Computed values

Crystal  Space group  System  lab value  Method  Remark  Result
HfCoGa  No. 189  -  -  r2SCAN+DMFT at 600 K with a fixed double counting  -  magnetic-ion character at the poorer band edge in DMFT, set to 0 if gapless or if a wide band determines the gap 0.00 %
NbV3O8  No. 10  -  -  r2SCAN+U  -  formation energy from the elements -2.64 eV/atom
Cu2MgSnTe4  No. 82  -  -  r2SCAN+rVV10  -  formation energy from the elements -0.35 eV/atom
fcc Ga  -  spin-paired calculation  Ga (phase not stated): band gap 0 eV (a metal, no gap)  DFT (r2SCAN)  -  theoretical electronic band gap 0.00 eV
Y3NiAlS7  No. 173  double counting: following, bands: pbesol, kelvin: 600  -  PBEsol+DMFT at 600 K, paramagnetic  -  paramagnetic DMFT band gap 2.08 eV; largest dynamically screened local magnetic moment along a single axis in the paramagnetic phase (DMFT) 1.72 μ_B; largest single-axis instantaneous local moment from dynamical mean-field theory 1.81 μ_B
Mg2GeSiN4  No. 121  -  -  DFT (r2SCAN)  -  ρ 3.86 g/cm³; energy above the convex hull of competing phases 122 meV per atom; cohesive energy (E_coh) 4.82 eV/atom
CuTaO3  No. 167  -  -  r2SCAN+U  -  magnetization M 0.00 μB/atom
monoclinic Cu2SiS3  -  -  -  DFT (r2SCAN)  -  rigidity modulus 39 GPa; Young's modulus of elasticity 103 GPa
HfZn2Sn  P4/mmm  (221) surface  -  DFT (r2SCAN)  -  vacuum work function 4.12 eV
ordered Cd0.8Zn0.2S  No. 160  -  -  r2SCAN+rVV10  -  magnetization M 0.00 μB/atom
Fe5CoGa2  No. 55  -  -  DFT (r2SCAN)  -  formation energy from the elements -0.13 eV/atom
EuScGe  No. 139  -  -  DFT (r2SCAN)  -  cell volume per atom 25.6 A^3/atom
FeSbO2F2  C2/c  -  -  r2SCAN+U  -  theoretical smallest valence-to-conduction band separation at the same k-point 1.62 eV
Cr2B  No. 140  -  volume 9.67 Å³/atom (diffraction)  DFT (r2SCAN)  -  cell volume per atom 9.2 A^3/atom
SnTe2  No. 164  -  -  rev-vdW-DF2  -  magnetization M 0.00 μB/atom
Y2MnS4  No. 36  (012) facet  -  DFT (r2SCAN)  perhaps lowered by a distortion  E_surf 0.77 J m⁻²